DFT results

compound & space group & system & theory & remark & result & experimental value \\
\hline
VMoTaO$_{6}$ & No. 102 & - & PBEsol & not the ground state & density of states within about 0.4 eV of the Fermi energy 0.484 states/eV per atom; degree of spin polarisation around E$_{F}$ 58.64 %; largest single-site spin moment (m$_{max}$) 1.478 μ_B & - \\
ScInGeAl & P-1 & - & HISS & - & density of states within about 0.4 eV of the Fermi energy 0.309 states/eV per atom & - \\
AlB2-type MnB$_{2}$ & - & - & optPBE-vdW & - & density of states within about 0.4 eV of the Fermi energy 0.275 states/eV per atom; largest single-site spin moment (m$_{max}$) 2.333 μ_B & ordered moment = 2.6 μB (for Mn, by neutron diffraction) \\
Ta$_{4}$NiIr$_{7}$ & No. 12 & +2% equibiaxial strain in (001) & OFR2 & - & density of states within about 0.4 eV of the Fermi energy 0.594 states/eV per atom & - \\
CuAl$_{4}$Si & No. 141 & - & mBEEF & - & density of states within about 0.4 eV of the Fermi energy 0.294 states/eV per atom & - \\
La4PdPtSi6 & C2 & - & HSEsol & - & density of states within about 0.4 eV of the Fermi energy 0.349 states/eV per atom; ΔH$_{mix}$ relative to La$_{2}$PdSi$_{3}$ (Imm2) and La$_{2}$PtSi$_{3}$ (Imm2) -0.772 meV atom⁻¹ & - \\
TiCrSn$_{2}$O$_{8}$ & No. 71 & - & PBEsol & - & density of states within about 0.4 eV of the Fermi energy 0.233 states/eV per atom; degree of spin polarisation around E$_{F}$ 99.95 %; G$_{VRH}$ 98.13 GPa; VRH-averaged elastic modulus E 255.6 GPa; max. Γ phonon freq. (computed cell) 769.6 cm^-1; largest single-site spin moment (m$_{max}$) 1.774 μ_B & - \\
Nb$_{5}$Sn & No. 10 & - & r2SCAN & - & density of states within about 0.4 eV of the Fermi energy 0.798 states/eV per atom & - \\
Mg3Al & Fmmm & - & r2SCAN & - & density of states within about 0.4 eV of the Fermi energy 0.392 states/eV per atom; max. Γ phonon freq. (computed cell) 291.7 cm^-1 & - \\
anticotunnite Mg$_{2}$Ge & - & - & r2SCAN & - & density of states within about 0.4 eV of the Fermi energy 0.152 states/eV per atom; G$_{VRH}$ 29.37 GPa; VRH-averaged elastic modulus E 75.42 GPa; total energy with respect to the Fm$\bar{3}$m structure 94.96 meV atom⁻¹; Poisson's ratio (Hill) 0.284; v$_{L}$ (polycrystal) 5.362 km s⁻¹ & Mg2Ge (Fm-3m): shear modulus = 46.8 GPa (Voigt average from measured stiffnesses) \\
Hf$_{2}$S & No. 164 & - & HSE12s & - & density of states within about 0.4 eV of the Fermi energy 0.239 states/eV per atom & - \\
Zr2Nb2SnGe & Cmcm & - & r2SCAN & - & density of states within about 0.4 eV of the Fermi energy 0.544 states/eV per atom; max. Γ phonon freq. (computed cell) 267.9 cm^-1 & - \\
La$_{2}$CuAgPt$_{4}$Zn$_{4}$ & No. 10 & - & LDA & - & density of states within about 0.4 eV of the Fermi energy 0.445 states/eV per atom & - \\
Ti$_{3}$O & No. 167 & - & r2SCAN+D3(BJ)-ATM & - & density of states within about 0.4 eV of the Fermi energy 0.664 states/eV per atom & - \\
Hf$_{2}$ZrTi$_{3}$N$_{6}$ & No. 12 & at p = 9 GPa & PBEsol & - & density of states within about 0.4 eV of the Fermi energy 0.365 states/eV per atom & - \\
La4Pd3O8 & I4/mmm & - & PBEsol & - & density of states within about 0.4 eV of the Fermi energy 0.152 states/eV per atom; G$_{VRH}$ 37.57 GPa; VRH-averaged elastic modulus E 103.7 GPa; C$_{11}$ 321.9 GPa; C$_{12}$ 138.0 GPa; C$_{13}$ 61.31 GPa & - \\
Ba$_{2}$Ru$_{4}$Ge$_{2}$AsP & No. 38 & - & r2SCAN & - & density of states within about 0.4 eV of the Fermi energy 0.468 states/eV per atom; max. Γ phonon freq. (computed cell) 395.0 cm^-1 & - \\
MgPt$_{2}$Ni & No. 12 & - & HSE06 & - & density of states within about 0.4 eV of the Fermi energy 0.245 states/eV per atom; degree of spin polarisation around E$_{F}$ -18.01 %; largest single-site spin moment (m$_{max}$) 1.344 μ_B & - \\
ZrTi$_{2}$N$_{3}$ & No. 187 & - & GAM & - & density of states within about 0.4 eV of the Fermi energy 0.369 states/eV per atom & - \\
α-Sn & No. 227 & - & MS2 & - & density of states within about 0.4 eV of the Fermi energy 0.075 states/eV per atom & - \\
HfMoGe & No. 62 & - & r2SCAN+D3(BJ) & - & density of states within about 0.4 eV of the Fermi energy 0.411 states/eV per atom & - \\
RhPtO$_{2}$ & No. 166 & - & HSE06 & - & density of states within about 0.4 eV of the Fermi energy 0.073 states/eV per atom; max. Γ phonon freq. (computed cell) 726.3 cm^-1 & - \\
rock-salt TiC & Fm-3m & - & LDA & - & density of states within about 0.4 eV of the Fermi energy 0.159 states/eV per atom & - \\
Sc$_{6}$Ir$_{3}$CuAg$_{2}$ & No. 71 & - & PBEsol & - & density of states within about 0.4 eV of the Fermi energy 0.612 states/eV per atom; G$_{VRH}$ 42.30 GPa; VRH-averaged elastic modulus E 114.9 GPa; max. Γ phonon freq. (computed cell) 280.9 cm^-1; ΔH$_{mix}$ relative to Sc$_{2}$IrCu (Fm$\bar{3}$m) and Sc$_{2}$IrAg (Fm$\bar{3}$m) 0.790 meV atom⁻¹; Poisson's ratio (Hill) 0.359 & - \\